Computed values

CoCr2 (I4/mmm) was studied in MEAM (force field) (remark: doubtful: it relaxed to a cell whose proportions differ from the given one's by over 8%; without LO-TO splitting), where its maximum zone-center phonon frequency (no LO-TO splitting) equals 183 cm^-1.
Within MGGAC, the O_P defect (3-fold site) in NiVP (P-62m) (1 out of 9) is found to have a density of states within about 0.4 eV of the Fermi energy of 0.880 states/eV per atom.
The neutral Cu_Sn defect (site 2 of 3) in Sn6CuAu3Ni2 (P-3m1) (36-atom supercell, elemental reference states) was studied in DFT-r2SCAN, where its energy of formation equals 1.2 eV.
Within DFT-r2SCAN, Zn2AgSc (Fm-3m) is found to have an a of 6.398 angstrom, a density ρ of 7.193 g/cm^3, a ⟨d_NN⟩ of 2.770 angstrom and a minimum nearest-neighbour distance of 2.770 angstrom.
A neutral Y vacancy (6-fold site) in YO (R-3m) (28-atom cell) was studied in DFT (LDA), where its calculated energy separation between the highest filled and lowest empty states equals 0.000 eV.
A neutral O vacancy (1-fold site) in RbNbAsO5Cl (P4/nmm) (36-atom cell) was studied in r2SCAN+rVV10, where its net spin magnetisation per cell equals 2 Bohr magnetons and its maximum site-projected spin moment equals 1.113 Bohr magnetons.
The Sn_Mg defect in AlMgB4 (P6/mmm) (1 out of 4) was studied in DFT-HSE06, where its density of states within about 0.4 eV of the Fermi energy equals 0.090 states/eV per atom.
The Bi_Te defect in HgAg2GeS3Te (Cm) (1 out of 4) was studied in MACE-MPA-0 (machine-learned potential), where its substitution energy E_sub equals 0.7 eV.
Within r2SCAN+D4, MgCa2O3 (001) (Immm) (4.9 Å thick film) is found to have an ionization energy of 3.2 eV.
W3V4 (C2/m) was studied in DFT-PBEsol, where its a equals 7.463 angstrom, its lattice constant b equals 4.312 angstrom, its unit-cell edge length c equals 6.618 angstrom, its density ρ equals 12.70 g/cm^3, its ⟨d_NN⟩ equals 2.622 angstrom and its average distance from V to its 8 nearest neighbors equals 2.637 angstrom.
Within DFT-PBEsol, GaNiFe2 (F-43m) is found to have a lowest ω_opt(Γ) (< 0 if imaginary) of 214.2 cm^-1.
V4Co4SiGe3 (P-43m) was studied in SevenNet-l3i5 (machine-learned potential), where its V/N equals 14 Å3/atom.
Within SOGGA, NiPt2Mg8 (110) (C2/m) (12.8 Å thick film) is found to have a workfunction of 3.6 eV.
Within PET-MAD-S 1.6 (machine-learned potential), Zr5Sc4 (110) (I4/mmm) (13.5 Å thick film) is found to have a surface energy of 1.1 J m-2.
Pd5PtGeSi2 (010) (Amm2) (16.7 Å thick film) was studied in DFT-r2SCAN, where its workfunction equals 4.7 eV.
The neutral Co_Al defect in Heusler AlCo2Hf (32-atom supercell, elemental reference states) was studied in DFT-PBEsol, where its energy of formation equals 2.3 eV.
The (010) surface of CaCuBi (Pnma) (11.5 Å film) was studied in DFT-r2SCAN, where its ionization energy equals 3.7 eV.
AmP (001) (Fm-3m) (11.3 Å thick film) was studied in DFT-r2SCAN, where its calculated electronic band gap equals 0.0 eV.
Na2AgCl3 (Fmmm) was studied in DFT-r2SCAN, where its calculated electronic band gap equals 2.5 eV.
rhombohedral BiBaO3 (R-3) was studied in HSE12s, where its calculated largest gap near E_F equals 1.154 eV and its calculated energy separation between the highest filled and lowest empty states equals 1.154 eV.
Within DFT-PBEsol, the (010) surface of Fe5As (Cmmm) (5.9 Å film) is found to have a workfunction of 5.2 eV.
SnHgAgLiS3Te (P1) was studied in SOGGA11-X (remark: doubtful), where its calculated electronic band gap equals 3.0 eV.
Within TASK, Li2HOCl (P4mm) is found to have a directionally averaged hole effective mass (harmonic mean) of 1.530 m0.
Within DFT-r2SCAN, MgBa8 (I4/mmm) is found to have a calculated electronic band gap of 0.0 eV.
TiZrAs2Te2 (100) (Imm2) (3.6 Å thick film) was studied in HISS (remark: doubtful: it includes the strain energy of another functional's geometry), where its surface energy equals 0.7 J m-2.
Within DFT-r2SCAN, Sc4Ge2O (I4/mmm) is found to have an a of 4.148 angstrom and a unit-cell edge length c of 14.72 angstrom.
AlInSe2 (100) (P-1) (9.9 Å thick film) was studied in DFT-r2SCAN, where its CBM depth below vacuum equals 3.6 eV.
ZrTe5 (Cmcm) was studied in r2SCAN+rVV10, where its a equals 4.025 angstrom, its lattice constant b equals 14.79 angstrom and its unit-cell edge length c equals 13.67 angstrom. Experimentally, it has a = 3.96, b = 14.5, c = 13.78 Å (powder X-ray diffraction, on the paper's own axes).
Within DFT-HSE06, Al3FeZr3Si2 (10-10) (P-62m) (11.4 Å thick film) is found to have a density of states within about 0.2 eV of the Fermi energy of 0.222 states/eV per atom.
The Pb_Al defect (site 1 of 4) in Al4Ga4N7P (Pm) (1 out of 8) was studied in MACE-MPA-0 (machine-learned potential), where its substitution energy E_sub equals 4.7 eV.
Sn2Al2Ba3 (Immm) was studied in DFT-PBEsol, where its density of states within about 0.2 eV of the Fermi energy equals 0.395 states/eV per atom.
Within DFT-PBEsol, the neutral V_Au defect in Al2AuAgO4 (P-6m2) (32-atom supercell, elemental reference states) is found to have an energy of formation of 0.3 eV.